formula, space group, functional, mean atomic volume [A^3/atom], experimental value
Na3TaBr2F6, P-1, r²SCAN+rVV10, 19.6, -
M'-GdTaO4, -, r2SCAN, 12.6, volume = 12.61 Å³/atom (diffraction)